Computed values

[HSE06] high tridymite (O2Si): unit cell dimension a = 5.231 Å, cell parameter along the c axis = 8.537 Å, density = 1.973 g/cc, mean nearest-neighbor separation = 1.601 Å, average distance d_avg from Si to the 4 nearest atoms = 1.601 Å [measured: a = 5.01, c = 8.18 Å (α-tridymite, hexagonal cell), density 2.19 g/cm³ (high tridymite (hexagonal, Z = 4), above 420 C, crystallographic)]
[PBEsol] Co5Cu2Ru (P-6m2, hexagonal): unit cell dimension a = 2.510 Å, cell parameter along the c axis = 16.34 Å
[HSE06] ordered AlAs0.6Sb0.4 (R3m, rhombohedral): unit cell dimension a = 4.155 Å, cell parameter along the c axis = 51.00 Å, density = 3.942 g/cc, mean nearest-neighbor separation = 2.502 Å, shortest nearest-neighbor distance = 2.464 Å
[r2SCAN] As4Co3La2Rh (C222, orthorhombic), Si_As center (site 1 of 3), substitution level 1/12: unit cell dimension a = 5.970 Å, unit cell dimension b = 5.989 Å, cell parameter along the c axis = 9.537 Å, average nearest-neighbor distance at the 4-coordinate dopant site = 2.341 Å, ΔV/V (per-atom volumes) = -0.568 %
[r2SCAN] PbSe2Sn2Te (P2_1, monoclinic): unit cell dimension a = 6.444 Å, unit cell dimension b = 6.382 Å, cell parameter along the c axis = 9.857 Å
[r2SCAN] CoSn2 (I4/mcm, tetragonal), Sc_Co center, substitution level 1/8: unit cell dimension a = 6.417 Å, cell parameter along the c axis = 5.504 Å, average nearest-neighbor distance at the 10-coordinate dopant site = 2.866 Å, ΔV/V (per-atom volumes) = 4.851 %
[r2SCAN+rVV10] rhombohedral CrCl3 (R-3): unit cell dimension a = 5.950 Å, cell parameter along the c axis = 17.15 Å [measured: a = 5.942, c = 17.333 Å (rhombohedral layered, 225 K, hexagonal setting, single crystal diffraction)]
[r2SCAN] N2ScY (P-3m1, trigonal), C_N center (next to 6 Y), substitution level 1/24: unit cell dimension a = 3.329 Å, cell parameter along the c axis = 16.34 Å, average nearest-neighbor distance at the 6-coordinate dopant site = 2.432 Å, ΔV/V (per-atom volumes) = 0.483 %